Simulation summary

- BaCa<sub>2</sub>PAs [P4mm], S<sub>P</sub> defect, 1 in 6: WC calculated widest gap near the Fermi level 1.629 eV, calculated gap between filled and empty levels 0.000 eV
- AgP<sub>2</sub>BiSe<sub>6</sub>, neutral V<sub>P</sub> defect (site 1 of 2) in a sheet, 30-atom cell: GGA-PBE height between the outermost atoms 3.960 Å, mean outward shift of the defect site's first shell of neighbours -0.491 Å, largest shift of a host atom 1.033 Å
- Ti<sub>3</sub>Co<sub>4</sub>Al<sub>5</sub> [Pm], neutral V<sub>Al</sub> defect (site 2 of 5), 24-atom cell: GGA-PBEsol mean outward shift of the defect site's first shell of neighbours -0.025 Å, largest shift of a host atom 0.536 Å
- HfTiGe<sub>2</sub>Si<sub>2</sub> [F222]: GGA-PBEsol volume 16 Å³/atom
- fluorite-type CoSi<sub>2</sub>, (110)-oriented surface, 9.4 Å film: MACE-MPA-0 (machine-learned potential) surface energy 1.6 J/m2
- Li<sub>4</sub>AgCuSb<sub>2</sub> [R3m]: r²SCAN+D4 volume 17 Å³/atom
- hcp Y [P6<sub>3</sub>/mmc], neutral H<sub>i</sub> defect, 36-atom cell, from the pure elements: DFT-LDA (remark: doubtful: it includes the strain energy of another functional's geometry) formation energy -1.3 eV
- TaNbN [P31m], neutral V<sub>Ta</sub> defect, 27-atom cell: GGA-PBE density of states within about 0.4 eV of the Fermi level 0.403 states/eV per atom
- Ca2PI [R-3m], (11-20) surface, 4.3 Å film: PET-MAD-S 1.6 (machine-learned potential) surface energy 0.6 J/m2
- wurtzite CdS [P63mc]: PBE0@PBE calculated smallest direct gap 2.825 eV; vs measured: band gap = 2.4 eV (295 K)
- Mg<sub>2</sub>Y Laves phase, neutral V<sub>Y</sub> defect, 36-atom cell: GGA-PBEsol mean outward shift of the defect site's first shell of neighbours 0.021 Å, largest shift of a host atom 0.054 Å
- GeCrTe<sub>3</sub>, isolated sheet: r2SCAN meta-GGA electron affinity 4.4 eV
- zinc-blende GaN [F-43m], (110)-oriented surface, 8.0 Å film: GGA-PBEsol mean distance to the nearest neighbour 1.902 Å, distance between the film's outermost nuclei 6.440 Å, shortest distance between two atoms 1.844 Å
- Na<sub>2</sub>CuInP<sub>2</sub> [P-4m2], (001)-oriented surface, 21.3 Å film: GGA-PBE electron affinity 2.2 eV
- RuNiSi<sub>4</sub>, (101) surface slab, about 13 Å thick ({111} on the underlying cubic axes), with Al for the outermost Si: r2SCAN meta-GGA calculated band gap 0.0 eV
- face-centered cubic Ir: MEAM (force field) volume 14 Å³/atom; vs measured: volume = 14.15 Å³/atom (diffraction)